Simulation summary

[DFT-r2SCAN] K2AgClF6 (P-1, No. 2): hole effective mass at 8° from [011] = 2.7 m₀, hole effective mass at 10° from [01−1] = 18 m₀
[DFT-r2SCAN] ZrPtSi3 (P2/m, No. 10): ε′(633 nm) = 5.9, optical dielectric constant (imaginary part, 633 nm) = 21
[r2SCAN+rVV10 shifted to the HSE06 gap] MgGaBr3 (Pnma, No. 62): static refractive index n(0) = 2.06, electronic part of the relative permittivity (ε_el) = 4.25, refractive index n (λ = 589 nm) = 2.14, optical birefringence (λ → ∞) = 0.033, Δn(589 nm) = 0.041, Abbe number V_d = 18
[DFT-r2SCAN] lutetium pyrosilicate (P2_1/c, No. 14): shear modulus = 74.0 GPa, Young's modulus of elasticity = 191 GPa, Poisson coefficient = 0.29, ρ_calc = 6.30 g/cm^3, B = 152 GPa, Ranganathan–Ostoja-Starzewski anisotropy index = 0.89 [experiment: Lu2Si2O7 (beta (type C), C2/m): Young's modulus = 198 GPa (ceramic, 300 K, nanoindentation); Lu2Si2O7 (thortveitite type, monoclinic, C2/m): density = 6.23 g/cm³]